compound, space group, case, theory, remark, result
Li7GaNb2O10, "P-1, #2", (01-1)-oriented surface, DFT-r2SCAN, -, E_surf 0.81 J/m^2
Hf2BO, "R-3m, #166", -, DFT-r2SCAN, -, volume 12.9 Å³/atom
BaV8O21, "P-1, #2", -, DFT-HSE06, -, theoretical E_gap with SO coupling 2.41 eV
Zn2InGaAs2Te2, "Pm, #6", -, r2SCAN+rVV10, -, volume 26.6 Å³/atom
SrCaSiO4, "Pnma, #62", -, "PBEsol ΔSCF, scaled to measurement", -, predicted lowest Ce³⁺ 4f → 5d excitation energy 3.26 eV
VO2(OH)·H2O, "Pc, #7", -, r2SCAN+rVV10, -, net spin moment 0.00 μ_B/atom
HoInS2, "R-3m, #166", "(0001)-oriented surface, against: TiO2", r2SCAN+rVV10, 4f levels left out, VBM depth below vacuum (semi-local functional) 4.33 eV; semilocal electron affinity χ = E_vac − EC 3.18 eV
CuTaO3, "R-3c, #167", (10-11)-oriented surface, r2SCAN+U+rVV10, -, E_surf 1.31 J/m^2
Ni8Zn3Ga3Sn10, "R3m, #160", -, DFT-r2SCAN, -, volume 17.8 Å³/atom
Rh4Ge3Bi, R3, -, r2SCAN+rVV10, -, volume 16.1 Å³/atom
PbSn9O20, "P2/m, #10", -, r2SCAN+rVV10, -, net spin moment 0.00 μ_B/atom
Tl4AlBr3Cl4, "P63, #173", (11-21)-oriented surface, r2SCAN+rVV10, perhaps lowered by a distortion, E_surf 0.21 J/m^2
Ba2CaH6, "P-3m1, #164", -, r2SCAN+rVV10, -, net spin moment 0.00 μ_B/atom
CaMnSi, "P4/nmm, #129", -, r2SCAN+rVV10, -, modulus of elasticity in shear 46 GPa; Young modulus 111 GPa
NaMgB13C, "Ima2, #46", -, DD-r2SCANH, -, theoretical Eg 2.77 eV
Li2PtSb, "F-43m, #216", (110)-oriented surface, r2SCAN+rVV10, -, E_surf 0.92 J/m^2
La3ZnAlS7, "P63, #173", -, r2SCAN+rVV10, -, ρ 4.42 g/cm3; E_compound − E_competing phases 7 meV atom⁻¹; cohesive energy 5.34 eV per atom
FeCo3Ga2, "P4/mmm, #123", -, DFT-r2SCAN, 76% if the elements aren't told apart, proportion of the equilibrium particle surface occupied by the dominant facet type 39 %
Mn23B2C4, Imm2, -, DFT-r2SCAN, the magnetic order is undecided, net spin moment 0.02 μ_B/atom
Ca2Mo3O8, "P-1, #2", (001)-oriented surface, r2SCAN+U+rVV10, -, E_surf 1.11 J/m^2
KPbBiTeO6, "R-3, #148", -, r2SCANh, -, theoretical Eg 3.93 eV
MoSn15Ge31Si16N, P1, -, DFT-r2SCAN, -, ρ 4.96 g/cm3; E_compound − E_competing phases 139 meV atom⁻¹; cohesive energy 3.89 eV per atom; electronic DOS g(EF) 0.11 per eV per atom
Ba8Pt3Bi3, "R3, #146", -, r2SCAN+rVV10, -, ρ 7.41 g/cm3; E_compound − E_competing phases 94 meV atom⁻¹; cohesive energy 4.06 eV per atom; electronic DOS g(EF) 0.62 per eV per atom
RbCuSe, Pnma, -, DFT-PBEsol, -, theoretical Eg 0.12 eV